compound; space group; system; theory; result; experiment
brucite Mg(OH)2; -; -; HSEsol; ion-clamped dielectric constant 2.50; electronic permittivity = 2.5 (brucite, single crystal, along c, square of measured refractive index)
rock-salt PbTe; Fm-3m; -; PBEsol; TO phonon frequency at Γ 44.6 cm-1; zone-centre TO phonon = 31 cm⁻¹ (NaCl structure)
LaVI5O16; P21/c; -; HSEsol; magnetization M 0.0 μB/atom; -
D022 TaPd3; -; -; BEEF-vdW; magnetization M 0.0 μB/atom; -
half-Heusler TiCoSn; -; -; vdW-DF3-opt2; formation energy from the elements -0.3 eV atom⁻¹; -
B33 ZrNi; -; -; r2SCAN-L; volume per atom 17 Å³/atom; volume = 16.65 Å³/atom (diffraction)
ilmenite NiTiO3; R-3; -; PBE; highest zone-centre mode frequency (LO/TO splitting included) 682 cm-1; -
P2Se5; P21/c; on the r2SCAN+rVV10 structure; HSE06; calculated band gap 2.0 eV; -